1. delafossite AgInO2 in R-3m, Te substituting for Ag, 14.3% Te: r²SCAN-L net spin moment of the cell 1 μB, largest spin moment on one atom 0.243 μB
2. In$_4$AlN$_3$P$_2$ in R3m: DFT (PBEsol) lowest optical phonon at the zone centre (negative if imaginary) 34.20 cm⁻¹
3. fluorite-type samarium dihydride, (111) surface, 9.4 Å slab: r2SCAN meta-GGA surface energy 0.57 J/m2
4. Ir-Pd-In compound IrPd$_3$In$_4$ in P4/mmm, neutral Pd-on-In antisite defect (Pd$_\text{In}$) (next to 6 In, 4 Ir and 4 Pd), 32 atoms per supercell, pure elements as reference: PET-OMAD-S (machine-learned potential) formation energy 0.43 eV
5. Rh-Pt-Bi compound RhPt$_2$Bi$_4$ in C2/m, (001) surface, 12.1 Å slab: HSE06 hybrid DFT density of states within about 0.2 eV of the Fermi level 0.460 states/eV per atom
6. gittinsite (CaZrSi$_2$O$_7$): DFT (PBEsol) bulk modulus 141 GPa
7. calcium lanthanum aluminum nitride Ca$_2$LaAlN in P4/mmm, neutral Ca-on-La antisite defect (Ca$_\text{La}$), supercell size: 30 atoms: HSE06 hybrid DFT density of states within about 0.4 eV of the Fermi level 0.562 states/eV per atom
8. ilmenite-type calcium stannate, Hf replacing Ca (Hf$_\text{Ca}$), 1 of 6 replaced: r²SCAN-L (remark: doubtful: it includes the strain energy of another functional's geometry) substitution energy -0.11 eV
9. lanthanum ruthenium iron phosphide LaRuFeP$_2$ in I$\bar{4}$m2, (100) surface, 5.9 Å slab: HISS calculated band gap 0.00 eV
10. Ba5Cr5O14 in P-3m1, Mo substituting for Cr (site 3 of 3), 1 in 5: HSE12 (remark: not the ground state; doubtful: the run may have ended in a false, metastable or unconverged electronic or spin state) calculated widest gap near the Fermi level 2.613 eV, calculated gap between filled and empty levels 2.613 eV, net spin moment of the cell 10 μB
11. lithium niobate-type magnesium titanate: DFT-LDA (remark: doubtful: it includes the strain energy of another functional's geometry) formation energy -3.32 eV/atom; vs expt.: MgTiO3 (R-3): formation enthalpy = -1572 kJ/mol, or -3.258 eV/atom (powder, 298 K, quoted from thermochemical tables)
12. titanium antimonide Ti$_3$Sb in I4/mmm, neutral O at an interstitial site (O$_\text{i}$), supercell size: 36 atoms: r2SCAN meta-GGA density of states within about 0.4 eV of the Fermi level 0.957 states/eV per atom, spin polarisation near the Fermi level 6.13 %, net spin moment of the cell 7.532 μB, largest spin moment on one atom 0.807 μB
13. zirconium aluminum carbide Zr$_6$AlC$_4$ in P2$_1$/m, Cd replacing Al (Cd$_\text{Al}$), 1 of 4 replaced: r²SCAN+SOC (remark: doubtful: it includes the strain energy of another functional's geometry) substitution energy 0.95 eV
14. silver copper fluoride Ag$_2$Cu$_3$F$_8$ in C2/m, (110) surface, 10.2 Å slab: HSE06 hybrid DFT electron affinity 4.19 eV
15. Fr$_4$ClBr$_3$ in Pm$\bar{3}$m, Te replacing Br (Te$_\text{Br}$), 1 of 12 replaced: PBEsol+SOC net spin moment of the cell 0.925 μB, largest spin moment on one atom 0.359 μB, largest orbital moment on one atom, in size 0.241 μB
16. GeSbTe3, Pb substituting for Sb in a sheet, 1 in 8: r2SCAN meta-GGA density of states within about 0.4 eV of the Fermi level 0.499 states/eV per atom
17. Ni-Au-Ag-In compound Ni$_6$AuAg$_3$In$_2$ in P3m1, neutral Au-on-In antisite defect (Au$_\text{In}$) (13-fold site), supercell size: 36 atoms: HISS density of states within about 0.4 eV of the Fermi level 0.418 states/eV per atom
18. Ga$_6$P$_4$SbAs in C222, neutral P-on-Ga antisite defect (P$_\text{Ga}$) (next to 4 P), supercell size: 48 atoms: HSE06 hybrid DFT calculated widest gap near the Fermi level 0.606 eV, calculated gap between filled and empty levels 0.606 eV
19. Sr-Mg-In compound SrMg$_2$In$_9$ in P4/mmm, neutral In-on-Mg antisite defect (In$_\text{Mg}$), 24 atoms per supercell, pure elements as reference: HSE06 hybrid DFT (remark: doubtful: it includes the strain energy of another functional's geometry) formation energy 0.29 eV
20. Zr-Au-Cu compound ZrAuCu, (100) thin film, thickness ≈ 8 Å: DFT (PBEsol) work function 4.06 eV
21. Ca-Ni-In compound CaNiIn$_4$ in Cmcm, (110) surface, 4.2 Å slab: r2SCAN meta-GGA (remark: doubtful) density of states within about 0.2 eV of the Fermi level 0.677 states/eV per atom
22. MgV$_2$O$_2$F$_8$, neutral vanadium vacancy (Vac$_\text{V}$) in a sheet, supercell size: 26 atoms: r²SCAN+D3(BJ)-ATM (remark: doubtful) electron affinity 9.13 eV
23. Pt-Au-Bi compound PtAuBi$_2$ in R$\bar{3}$m, (11$\bar{2}$0) surface, 6.0 Å slab: r2SCAN meta-GGA surface energy 0.64 J/m2
24. HgZn$_3$S$_3$Se in R3m, (11$\bar{2}$0) surface, 3.9 Å slab: HSE06 hybrid DFT electron affinity 3.38 eV
25. cobalt hafnium zirconium silicide Co$_6$Hf$_2$ZrSi$_6$ in C2/m, Fe replacing Co (Fe$_\text{Co}$) (site 2 of 2), 1 of 12 replaced: r2SCAN meta-GGA density of states within about 0.4 eV of the Fermi level 0.471 states/eV per atom
26. (10-11) YMn6Ge6 surface in No. 191, 7.7 Å film: DFT-LDA (remark: doubtful: it includes the strain energy of another functional's geometry) surface energy 2.33 J/m2
27. BaMg2FeH8 in P-3m1: MS2 (remark: doubtful: it includes the strain energy of another functional's geometry) formation energy -0.48 eV/atom
28. Ru-Co-Ni compound RuCo$_5$Ni in R3m: DFT (PBEsol) volume 10.9 Å³/atom
29. Au-Cu compound Au$_4$Cu in I4/m, (100) surface, 12.8 Å slab: TM density of states within about 0.2 eV of the Fermi level 0.276 states/eV per atom
30. lanthanum yttrium oxide La$_3$YO$_6$ in Cm: PET-MAD-S 1.6 (machine-learned potential) energy of mixing from La2O3 and Y2O3 in the P-3m1 structure 21.39 meV/atom
31. cubic potassium bismuthate in Pn$\bar{3}$, neutral O vacancy (V$_\text{O}$) (2-fold site), 60 atoms per supercell, pure elements as reference: r²SCAN+D4 formation energy 2.08 eV
32. Ag-Cu compound Ag$_5$Cu in Cm: MEAM (force field) (remark: without LO-TO splitting) highest zone-center phonon frequency 173 cm-1